{"compound": "cubic Rb2LiTlF6", "space_group": "Fm-3m, cubic", "method": "r²SCAN", "calculated band gap [eV]": 4.23}
{"compound": "tetragonal SrPd2As2", "space_group": "I4/mmm, tetragonal", "method": "GGA-PBE", "calculated band gap [eV]": 0.00, "experiment": "band gap = 0 eV (a metal, no gap)"}
{"compound": "cubic KMgP", "space_group": "P2_13, cubic", "method": "r²SCANh", "calculated band gap [eV]": 2.01}
{"compound": "tetragonal Ti2RhH2", "space_group": "I4/mmm, tetragonal", "method": "rev-vdW-DF2", "calculated band gap [eV]": 0.00}
{"compound": "tetragonal Mn3RhPt4", "space_group": "I4/mmm, tetragonal", "method": "r²SCAN", "calculated band gap [eV]": 0.00}
{"compound": "cubic BaTiO3 (barium titanate)", "space_group": "I-43m, cubic", "method": "HSE", "calculated band gap [eV]": 3.67, "experiment": "BaTiO3 (perovskite, P4mm): band gap = 3.3 eV (approximate)"}
{"compound": "monoclinic MoSI", "space_group": "P2_1/m, monoclinic", "method": "r²SCAN", "calculated band gap [eV]": 0.82}
{"compound": "tetragonal Cs2CeI6", "space_group": "P4/mnc, tetragonal", "system": "nonmagnetic calculation", "method": "GGA-PBE", "calculated band gap [eV]": 0.85}